With PW91, we obtain for alpha-GeTe (R3m, rhombohedral) (at 2 gigapascals) a theoretical smallest direct gap of 0.631 eV. With HSE06@PBE, we obtain for wurtzite CdS a theoretical smallest direct gap of 2.112 eV. In the lab, it shows a band gap of 2.4 eV (greenockite). Calculations on MgZnSe2 (R-3m) with PBE0@PBE yield a theoretical smallest direct gap of 2.236 eV. Calculations on Zn2SeTe (P-4m2) (+1% uniaxial strain along [001]) with PBE0 yield a theoretical smallest direct gap of 2.373 eV. Experimentally, unstrained ZnSe0.5Te0.5 (alloy, F-43m) has a band gap of 2.3 eV. Calculations on ordered In0.5Al0.5P (P-4m2, tetragonal) (uniaxial strain ε = -2.4% along [100]) with GW (G₀W₀@LDA) yield a theoretical smallest direct gap of 2.303 eV. When In0.5Al0.5P (alloy, F-43m) is measured, the smallest direct gap is 2.69 eV (film, 5 K). Calculations on Cs2NaBiCl6 (Fm-3m) with HSE06@PBE yield a theoretical smallest direct gap of 4.842 eV. Calculations on B2NP (P3m1, trigonal) (at 4.5 gigapascals) with HSE06 yield a theoretical smallest direct gap of 1.972 eV. With PBEsol, we obtain for rock-salt NaCl (Fm-3m) (at 8 GPa) a theoretical smallest direct gap of 5.884 eV. Experimentally, NaCl (Fm-3m) at ambient pressure has a band gap of 8.9 eV. Calculations on In2AlSb3 (I-4m2) with rSCAN yield a theoretical smallest direct gap of 0.561 eV. Calculations on 2H-SnS2 with PBEsol+D3 yield a theoretical smallest direct gap of 1.300 eV. Experiment gives SnS2 (P-3m1) a smallest direct gap of 2.88 eV (CdI2 type, single crystal, forbidden direct transitions, optical absorption). Calculations on cubic BP (under uniaxial strain of +1% in the [111] direction, other dimensions fixed) with LDA yield a theoretical smallest direct gap of 3.308 eV. Experimentally, BP (F-43m) has a smallest direct gap of 4.25 eV (film, photo- and electroreflectance). Calculations on CuAu-I Ga0.5Al0.5As (uniaxial strain ε = -3.6% along [001]) with HSE06@PBE yield a theoretical smallest direct gap of 1.655 eV. Calculations on hexagonal K3Sb with PBE+D3 yield a theoretical smallest direct gap of 0.457 eV. When it is measured, the band gap is 1.1 eV (hexagonal, Na3As type, n-type). With HSE06@PBE, we obtain for SbPS4 (I-4, tetragonal) a theoretical smallest direct gap of 1.454 eV. Calculations on c-BN (-1.5% biaxial strain parallel to (001)) with GW (G₀W₀@PBE) yield a theoretical smallest direct gap of 11.06 eV. Experimentally, BN (hexagonal layered, P63/mmc) has a smallest direct gap of 6.36 eV (film, 300 K, photocurrent excitation spectroscopy). With LDA, we obtain for K2S (Fm-3m) (at 3 GPa) a theoretical smallest direct gap of 2.853 eV. With HSE06, we obtain for ordered In0.5Al0.5P0.75As0.25 (P3m1, trigonal) a theoretical smallest direct gap of 2.194 eV. With BLYP, we obtain for moissanite-6H (SiC) (uniaxial strain ε = +1.6% along [0001]) a theoretical smallest direct gap of 3.391 eV. Measurements on unstrained SiC (3C, F-43m) find a smallest direct gap of 5.8 eV (X5v-X1c critical point transition, assigned with band calculation, reflectivity). With PBE0, we obtain for antifluorite Na2S a theoretical smallest direct gap of 4.213 eV. With HSE06@PBE, we obtain for CuAu-ordered Ga0.5Al0.5N a theoretical smallest direct gap of 4.167 eV. With GW (G₀W₀@PBE), we obtain for AlBNP (P3m1, trigonal) (at 8 gigapascals) a theoretical smallest direct gap of 2.508 eV. With HSE06@PBE, we obtain for B1 SrSe (under +4.5% shear between [001] and [110]) a theoretical smallest direct gap of 3.611 eV. In the lab, unstrained SrSe (Fm-3m) shows a smallest direct gap of 4.47 eV (single crystal, optical spectra). With PBEsol, we obtain for marcasite FeS2 (Pnnm) (at 5 GPa) a theoretical smallest direct gap of 1.302 eV. Calculations on zinc-blende CdTe (F-43m) (+1.5% biaxial strain in the (001) plane) with LDA yield a theoretical smallest direct gap of 0.539 eV. In the lab, unstrained CdTe (cubic, F-43m) shows a band gap of 1.45 eV.